r2SCAN+rVV10 predicts that VMn [Pm-3m] has a volume of 12.9 A^3/atom. Experimentally, it has a volume of 12.19 Å³/atom (diffraction).

PBE predicts that GaBaSiH [P3m1, No. 156] has a magnetization M of 0.00 μB per atom.

PBE predicts that Ti5Si3C [P63/mcm, No. 193] has a magnetization M of 0.00 μB per atom.

r2SCAN predicts that Ru2BaO6 [F222, No. 22] has a magnetization M of 0.00 μB per atom.